Simulation summary

compound  space group  system  method  remark  result  observed
O3 Sn1 Zn1(0 0 1) surface  C2/m  6.0 Å thin film  HSE06@PBE  -  computed smallest direct gap 3.394 eV  bulk O3 Sn1 Zn1 (R-3): band gap 3.7 eV (powder, optical absorption)
ordered Mg$_{0.5}$Cd$_{0.5}$Te  I-42d  -  PBEsol  -  elastic constant C44 17.78 GPa; Poisson's ratio (Hill average) 0.352; longitudinal speed of sound in a polycrystal 3.390 km/s; transverse speed of sound in a polycrystal 1.621 km/s; elastic Debye temperature 168.0 K  -
C1 Ge1 Si2  P-4m2  -  PET-MAD-S 1.6 (machine-learned potential)  -  volume 14.9 Å³ per atom  -
ordered W$_{0.5}$Mo$_{0.5}$SSe  P3m1  -  PBEsol  -  computed widest gap near the Fermi level 0.579 eV; computed gap between filled and empty levels 0.579 eV  W0.5Mo0.5SSe (alloy, P63/mmc): optical gap 1.74 eV (nanostructure, UV-Vis absorbance)
Al1 Ga2 P3(11-20) surface  P3m1  3.9 Å thin film  HSE06@PBE  -  computed smallest direct gap 2.876 eV  -
Ni1 Sb2 Sn1(11-20) surface  R3m  4.2 Å thin film  PBEsol  -  computed band gap 0.00 eV  -
Ni2TlS2  -  (101) film, about 7 Å thick, with Se for the outermost S  PBEsol  -  work function 4.42 eV  -
ordered Hf$_{0.5}$Zr$_{0.5}$  -  film with its surfaces parallel to the (11-20) planes, thickness ≈ 8 Å  PBEsol  -  work function 3.19 eV  -
Mo1 Se4 Ta1  P-6m2  Cl dopant on a Se site (next to 3 Ta), 1 out of 16  r2SCAN+D3(BJ)  -  substitution energy -1.07 eV  -
Hf1 O2  -  film with its surfaces parallel to the (100) planes, thickness ≈ 7 Å  HSE06  -  electron affinity 1.56 eV  -
O10 Sb1 Ta3  Pm  W dopant on a Ta site (site 3 of 3), 1 out of 6  PBEsol  -  lattice constant a 5.266 Å; lattice constant b 3.597 Å; lattice constant c 12.49 Å; mean distance from the doped site to its 5 nearest neighbours 1.860 Å; change in volume per atom 1.746 %  -
Al1 In2 O4 Sc1  P-3m1  -  HSE03  -  computed gap between filled and empty levels 0.000 eV  -
C1 Ge1 Si1 Sn1  R3m  Bi dopant on a Ge site (3-fold site), 1 out of 8  PBE  -  lattice constant a 3.794 Å; lattice constant c 37.99 Å; mean distance from the doped site to its 3 nearest neighbours 2.625 Å; change in volume per atom 3.690 %  -
Zn2Ga3AlO8  R-3m  -  PBEsol  -  computed widest gap near the Fermi level 2.787 eV; computed gap between filled and empty levels 2.787 eV  -
α′-Ag$_{3}$In(1 1 1) surface  -  7.2 Å thin film  PBEsol  -  density of states within about 0.2 eV of the Fermi level 0.464 states/eV per atom  -
Al2 Ga1 O6 Ti1  R3  -  MACE-MPA-0 (machine-learned potential)  -  elastic constant C44 83.17 GPa; highest zone-centre vibration of the computed cell 645.6 cm⁻¹; energy of mixing from TiAl3O6 and TiGa3O6 in the R3 structure 10.12 meV/atom  -
Hf1 N3 Ti2  Immm  -  RPBE  -  density of states within about 0.2 eV of the Fermi level 0.418 states/eV per atom  -
ordered Hf$_{0.5}$Zr$_{0.5}$N  P-6m2  neutral N-site vacancy, supercell size: 36 atoms, reference: pure elements  PBE  -  formation energy 3.29 eV  -
W2S3Se  Cm  -  PBE+D3(BJ)  -  formation energy -0.85 eV per atom  -
alpha-LiSiNO(1 0 0) surface  -  7.9 Å thin film  PBEsol  -  ionization energy 6.04 eV  -
WN  P63mc  (10-10) surface, 10.1 Å film  PBE  -  surface energy 1.01 J/m²  -
beta-Sn$_{3}$N$_{4}$(0001) surface  -  6.9 Å thin film  PBEsol  -  ionization energy 5.27 eV  Sn3N4 (Fd-3m): ionisation energy 5.9 eV (film)
Ag1 Bi1 Br6 Rb2  P4/mmm  -  PET-OMAD-S (machine-learned potential)  -  shear modulus (Hill average) 5.64 GPa; Young's modulus (Hill average) 15.56 GPa; elastic constant C11 54.16 GPa; elastic constant C12 12.32 GPa; elastic constant C13 9.96 GPa; elastic constant C33 29.56 GPa  -
Cd1 Mg1 O6 Zn4  Cm  neutral Cd-on-Zn antisite (site 2 of 4), 36-atom host supercell  PBE  -  computed widest gap near the Fermi level 0.749 eV; computed gap between filled and empty levels 0.749 eV  -
L12 TaCo$_{3}$(1 1 1) surface  Pm-3m  8.3 Å thin film  LDA (VWN)  doubtful: it includes the strain energy of another functional's geometry  surface energy 3.26 J/m²  -
B1 N1  P-6m2  free-standing 2D crystal, number of layers: 3  HSE06  -  ionization energy 6.54 eV  -
rutile VO$_{2}$(1 0 0) surface  -  4.5 Å thin film  PBEsol  -  work function 5.45 eV  VO2 (P21/c): work function 4.81 eV
ordered Sc$_{0.5}$In$_{0.5}$N(11-20) surface  R-3m  14.8 Å thin film  HSE06  -  computed smallest direct gap 1.458 eV  -
ReO3-type MoO$_{3}$  Pm-3m  Nb dopant on a Mo site, 1 out of 8  PBEsol  doubtful  density of states within about 0.4 eV of the Fermi level 0.231 states/eV per atom  -
O6 Re1 W1  P4/mmm  -  PBE  -  volume 13.9 Å³ per atom  -
Ba1 Si2(11-20) surface  P6/mmm  12.3 Å thin film  PET-MAD-S 1.6 (machine-learned potential)  -  surface energy 0.38 J/m²  -
Al4 Au1 Cu1(1 0 0) surface  I422  9.2 Å thin film  PET-OMAD-S (machine-learned potential)  -  surface energy 1.23 J/m²  -